According to DFT (r2SCAN), the (11-20) surface of Ag1 In2 Na2 (space group R-3m) has an electron work function of 2.6 eV.
According to DFT (r2SCAN), K3TiS3 (space group C2/m) has a K_0 of 24 GPa.
According to the study of a defect (r2SCAN, against HSE06's band edges), Mg_Ga in wurtzite GaN (space group P63mc) has an E_f(defect) at E_F = (E_V + E_C)/2 for the most favorable chemical potentials of 0.82 eV.
At the r2SCAN+rVV10 level, Au1 In1 La1 (space group P-62m) shows an atomic volume of 25 Å3/atom. Experiment gives Au1 In1 La1 (P-62m) a volume of 24.79 Å³/atom (diffraction).
According to DFT (r2SCAN), Ca7 O32 Pd1 Sr24 (space group R3m) has a calculated E_gap of 1.4 eV.
According to DFT (r2SCAN), C2 Ge2 Nb1 Ti3 (space group P3m1) has a ρ of 6.23 g/cm^3, a formation energy with respect to competing phases of 19 meV/atom, an energy of cohesion of 6.25 eV atom⁻¹ and a N(E_F) of 0.46 per eV per atom.
At the DFT (r2SCAN) level, Hf4NiGe4 (space group C2/m) shows a formation energy from the elements of -0.7 eV atom⁻¹.
At the r2SCAN+rVV10 level, In1 Mg1 Sc3 (space group I4mm) shows a ρ of 3.96 g/cm^3, a formation energy with respect to competing phases of 56 meV/atom, an energy of cohesion of 3.68 eV atom⁻¹ and a N(E_F) of 0.63 per eV per atom.
According to hybrid DFT (HSE06), MgZn2Te3 (space group Cc) has a calculated smallest direct band-gap energy E_g,dir of 2.59 eV.
According to hybrid DFT (HSE06), zincite (ZnO) has a calculated smallest direct band-gap energy E_g,dir of 2.55 eV. In the lab, it shows a band gap of 3.37 eV (300 K).
According to DFT (r2SCAN), Cr1 F48 Ga8 Ta7 (space group P1) (remark: the magnetic order is undecided) has a largest atomic magnetic moment of 2.43 Bohr magnetons, a net magnetization of 0.06 T and an energy gain of the FM state over the most stable alternative spin configuration of -1 meV per magnetic atom.
According to HSEsol, As16 In8 Mg4 Ru1 Sn3 (space group I-4m2) has a calculated E_gap of 1.0 eV.
At the DFT (r2SCAN) level, the (133) surface of Co2 Mo1 Ta3 (space group Fmm2) (no spin) shows a specific surface energy of 3.1 J/m².
According to DFT (r2SCAN), Ir1 Pt5 (space group P-3m1) has a G of 75 GPa and an elastic modulus (E) of 207 GPa.
At the r2SCAN+U level, Cu16 Fe1 O24 Sr7 (space group C2) shows a ρ of 5.52 g/cm^3.
According to DFT (r2SCAN), the (111) surface of Fe2 N1 Nb4 (space group Fd-3m) has a specific surface energy of 2.5 J/m².
At the r2SCAN+rVV10 level, La2GdO3 (space group P-3m1) shows a largest atomic magnetic moment of 6.89 Bohr magnetons, a net magnetization of 0.00 T, an absolute DOS spin polarization at E_F of 0.00 % and an energy gain of the FM state over the most stable alternative spin configuration of -12 meV per magnetic atom.
According to DFT (r2SCAN), Cs1 Na1 Te1 (space group P4/nmm) has a K_0 of 16 GPa.
According to r2SCAN+U, the (10-14) surface of NiGe(BO3)2 (space group R-3) has an electron affinity E_ea calculated with a semilocal XC functional of 3.89 eV and a semilocal ionisation potential IP = E_vac − E_V of 8.31 eV.
At the r2SCANh level, O16 Pt1 Zn15 (space group Cm) (no spin) shows a formation energy from the elements of -1.5 eV atom⁻¹.
At the DFT (r2SCAN) level, Mg3 Nb2 O8 (space group C2/c) shows a K_0 of 135 GPa.
According to DFT (r2SCAN), Nb2Cr2C3 (space group C2/m) has a γ (most stable face and termination, C-rich limit) of 1.99 J/m² and a work function Φ for the most stable facet and termination at the C-rich limit of 3.85 eV.
At the DFT (r2SCAN) level, the (10-12) surface of Mg2ZnO3 (space group P-3m1) shows an ionization energy of 5.2 eV.
According to hybrid DFT (HSE06), 1T-SnSeS has a calculated E_gap of 1.6 eV. When SnSeS (alloy, P-3m1) is measured, the band gap is 1.59 eV (nanostructure, diffuse reflectance).
At the r2SCAN+U level, La6 Mo1 O12 (space group R-3) shows a net magnetization of 0.0 μ_B/atom.
According to the study of doping limits (r2SCAN+rVV10, against HSE06's band edges), Se2 Te1 Y2 (space group Immm) has an n-type doping limit (E_CBM − E_F) of -0.57 eV, a p-type doping limit above the VBM of 0.59 eV and a larger of the doping-limit offsets E_C − E_lim(n) and E_lim(p) − E_V of 0.59 eV.
According to DFT (r2SCAN), Ca2BiMnO6 (space group Cmc21) has a K_0 of 72 GPa.
According to DFT-PBEsol, C1 Hf6 (space group P-31m) has a G of 70 GPa and an elastic modulus (E) of 178 GPa.
At the hybrid DFT (HSE06) level, LiLa2ReO6 (space group P21/c) shows a calculated smallest direct band-gap energy E_g,dir of 1.63 eV.
At the r2SCANh level, Ir1 Mg3 O6 (space group R-3) shows a calculated E_gap of 1.7 eV.
At the DFT (r2SCAN) level, BiAsO4 (space group I41/a) shows a calculated smallest direct band-gap energy E_g,dir of 3.71 eV.
At the r2SCAN+rVV10 level, Ho4 In3 (space group R-3) shows a ρ of 9.08 g/cm^3, a formation energy with respect to competing phases of 37 meV/atom and a N(E_F) of 0.72 per eV per atom.